{"formula": "TiNiIn", "sg": "P-62m, No. 189", "xc": "MACE-MPA-0 (machine-learned potential)", "bulk modulus B [GPa]": 129}
{"formula": "B20 nickel monosilicide", "sg": "P213, No. 198", "case": "-2% isotropic strain within the (001) plane", "expt.": "unstrained NiSi (Pnma): band gap 0 eV (metallic, no gap)", "xc": "DFT-HSE06", "calculated band gap [eV]": 0.0}
{"formula": "titanium disilicide", "sg": "P21/m, No. 11", "expt.": "TiSi2 (Fddd): volume 14.14 Å³/atom (diffraction)", "xc": "DFT-HSE06", "volume per atom [A^3/atom]": 14}
{"formula": "HfZr3C", "sg": "Pm-3m, No. 221", "xc": "DFT-r2SCAN", "formation energy from the elements [eV atom⁻¹]": -0.3}
{"formula": "RbCdGaBr6", "sg": "P312", "xc": "DFT-r2SCAN", "calculated band gap [eV]": 3.0}
{"formula": "BaMg5P4", "sg": "P-3m1, No. 164", "case": "+2.25% strain along the [1-100] axis, no transverse cell relaxation", "xc": "vdW-DF2", "elastic strain energy [meV per atom]": 2.957, "uniaxial stress (+ tensile, − compressive) [GPa]": 1.821}
{"formula": "TiMoN", "sg": "P4/nmm", "xc": "DFT-HSE06", "volume per atom [A^3/atom]": 12}
{"formula": "TaVCu6Zn4", "sg": "I4/mmm", "case": "at 20 GPa", "xc": "DFT-HSE06", "remark": "doubtful: it relaxed to a cell whose proportions differ from the given one's by over 8%", "volume per atom [A^3/atom]": 12}
{"formula": "Ti2SSe2Te", "sg": "P3m1, No. 156", "xc": "r²SCAN+rVV10", "frequency of the lowest Γ-point optical mode (negative values denote imaginary frequencies) [1/cm]": 27.72}
{"formula": "Ba2LuPO6", "sg": "Fm-3m, No. 225", "xc": "BEEF-vdW", "calculated E_g (direct) [eV]": 4.164}
{"formula": "aluminum sulfide", "sg": "Cc, No. 9", "expt.": "Al2S3 (P61): formation enthalpy -724 kJ/mol (single crystal, 298 K)", "xc": "r²SCAN+D3(BJ)-ATM", "remark": "doubtful: it includes the strain energy of another functional's geometry", "formation energy from the elements [eV atom⁻¹]": -1.3}
{"formula": "Ba2PbSiSe6", "sg": "C2, No. 5", "xc": "DFT-HSE06", "average distance from Si to its 4 nearest neighbors [Å]": 2.287, "average distance from Pb to its 4 nearest neighbors [Å]": 2.610}
{"formula": "YZrIr2Al", "sg": "I-4m2", "xc": "MACE-MPA-0 (machine-learned potential)", "volume per atom [A^3/atom]": 20}
{"formula": "HfIr2", "sg": "Cmmm, No. 65", "xc": "r²SCAN+rVV10", "volume per atom [A^3/atom]": 16}
{"formula": "Ba2Sr2As2O", "sg": "I4/mmm", "xc": "DFT-PBEsol", "volume per atom [A^3/atom]": 29}
{"formula": "CaMo2O4", "sg": "I41/amd, No. 141", "case": "+3.6% uniaxial deformation along [100]", "xc": "SOGGA11", "volume per atom [A^3/atom]": 12}
{"formula": "Cu2InAlS4", "sg": "I-42m, No. 121", "xc": "AM05", "volume per atom [A^3/atom]": 19}
{"formula": "SnSi3CGe3", "sg": "Pm, No. 6", "xc": "DFT-PBEsol", "bulk modulus B [GPa]": 81}
{"formula": "TiMnIrSn", "sg": "F-43m, No. 216", "xc": "DFT (LDA)", "frequency of the lowest Γ-point optical mode (negative values denote imaginary frequencies) [1/cm]": 197.5}
{"formula": "CdZn2S2Se", "sg": "Imm2", "xc": "DFT-r2SCAN", "volume per atom [A^3/atom]": 22}
{"formula": "rhombohedral bismuth telluride", "sg": "R-3m, No. 166", "case": "-3.6% uniaxial deformation along [1-100]", "expt.": "unstrained Bi2Te3 (R-3m): volume 33.87 Å³/atom (diffraction)", "xc": "GFN1-xTB (tight binding)", "volume per atom [A^3/atom]": 30}
{"formula": "A15 trimolybdenum silicide", "sg": "Pm-3n, No. 223", "expt.": "volume 14.58 Å³/atom (diffraction)", "xc": "DFT-r2SCAN", "volume per atom [A^3/atom]": 15}
{"formula": "Na2LaBiTeS3", "sg": "Pm, No. 6", "xc": "DFT-r2SCAN", "unit cell dimension a [Å]": 7.346, "b-axis length [Å]": 4.237, "unit-cell edge length c [Å]": 7.409, "ρ [g/cm^3]": 4.753, "avg. NN distance r_NN [Å]": 2.878, "cell angle beta (conventional cell) [°]": 110.7}
{"formula": "BeCdSe2", "sg": "P-4m2", "xc": "PBEsol+D3(BJ)", "remark": "doubtful: it includes the strain energy of another functional's geometry", "energy relative to the composition-weighted average of BeSe and CdSe in their F-43m forms [meV per atom]": 47.36}